| Compound | Symmetry | Case | experimental value | Functional | Remark | Volume per atom [Å³/atom] |
|---|---|---|---|---|---|---|
| Sc3BTl | Pm-3m, No. 221 | - | volume 18.47 Å³/atom (diffraction) | PET-OMAD-S (machine-learned potential) | - | 19.8 |
| cubic zinc telluride | - | P = 1.5 GPa | ZnTe (F-43m) at ambient pressure: volume 28.22 Å³/atom (diffraction) | bond-order (force field) | - | 26.7 |
| α′-Ag3In | - | (001)-plane biaxial strain: -0.5% | unstrained Ag3In (Pm-3m): volume 17.79 Å³/atom (diffraction) | r2SCAN | doubtful: the k-mesh, or the interpolation on it, may be too coarse | 18.4 |
| ordered In0.5Al0.5P | P3m1, No. 156 | (0001)-plane biaxial strain: -3% | - | PBE | - | 22.4 |
| Mo2RuCu | P4mm, No. 99 | - | - | PBEsol | - | 14.0 |
| ordered AlP0.5As0.5 | P-4m2, No. 115 | - | - | PBEsol | - | 21.7 |
| γ-titanium aluminide | P4/mmm, No. 123 | - | - | PET-OMAD-S (machine-learned potential) | - | 15.8 |
| B2 W0.5Mo0.5 | - | - | - | r2SCAN | - | 15.8 |
| rock-salt SrSe | Fm-3m | - | volume 30.23 Å³/atom (diffraction) | PBE | - | 31.2 |
| epsilon-cobalt monosilicide | - | - | - | PBE | - | 11.0 |
| Ga3P2Sb | I-4m2, No. 119 | - | - | PBEsol+D3 | - | 22.7 |
| B2 LuZn | Pm-3m | - | volume 21.27 Å³/atom (diffraction) | PET-OMAD-S (machine-learned potential) | - | 20.1 |
| α-NiS | P63/mmc | -1.6% uniaxial strain along [1-100] | unstrained NiS (P63/mmc): volume 13.71 Å³/atom (300 K, diffraction) | MACE-MPA-0 (machine-learned potential) | - | 13.4 |
| HfMoN | P3m1, No. 156 | - | - | PBEsol | - | 13.5 |
| CuAu-ordered InGaP2 | P-4m2 | +1% biaxial strain in the (001) plane | - | AM05 | - | 22.9 |
| hcp yttrium | - | P = 4.5 GPa | Y (P63/mmc) at ambient pressure: volume 33.18 Å³/atom (diffraction) | PW91 | - | 29.6 |
| zinc silicon nitride (ZnSiN2) | R3m, No. 160 | (0001)-plane biaxial strain: -1.5% | - | PBEsol | - | 10.2 |
| cubic cesium calcium bromide | - | - | - | r2SCAN | - | 37.3 |
| cubic Laves phase SrIr2 | - | - | - | PBEsol | - | 18.6 |
| rock-salt zirconium nitride | - | - | volume 11.99 Å³/atom (diffraction) | PBE | - | 12.1 |
| hexagonal close-packed osmium | - | P = 3 GPa | Os (P63/mmc) at ambient pressure: volume 13.98 Å³/atom (diffraction) | PET-OMAD-S (machine-learned potential) | - | 13.8 |
| AlB2-type niobium diboride | - | +1% axial strain in the [0001] direction | - | MACE-MPA-0 (machine-learned potential) | - | 9.6 |
| Heusler NbRu2Al | - | P = 3 GPa | NbRu2Al (Fm-3m) at ambient pressure: volume 14.43 Å³/atom (diffraction) | PET-OMAD-S (machine-learned potential) | - | 14.2 |
| ordered Si0.5Ge0.5 | P-6m2, No. 187 | (0001)-plane biaxial strain: +1.2% | - | PBE | - | 22.6 |
| NiSi3P4 | I-42m, No. 121 | - | volume 17.22 Å³/atom (diffraction) | LDA | - | 16.9 |
| TiRuGe | P4/nmm, No. 129 | - | - | PBE | - | 16.3 |
| NiAs-type SnCu | P63/mmc | - | volume 19.33 Å³/atom (diffraction) | r2SCAN | - | 19.0 |
| antifluorite magnesium silicide | - | - | volume 21.34 Å³/atom (diffraction) | RPBE | - | 22.2 |
| Hf2TiC2N | P-3m1 | - | - | r2SCAN | - | 11.5 |
| antifluorite lithium telluride | Fm-3m, No. 225 | - | volume 22.93 Å³/atom (diffraction) | PBEsol | - | 22.3 |
| zinc-blende cadmium telluride | - | (001)-plane biaxial strain: -2% | unstrained CdTe (F-43m): volume 34.01 Å³/atom (diffraction) | Stillinger-Weber (force field) | - | 33.7 |
| CdZnSSe | P3m1 | - | - | PBEsol | - | 23.5 |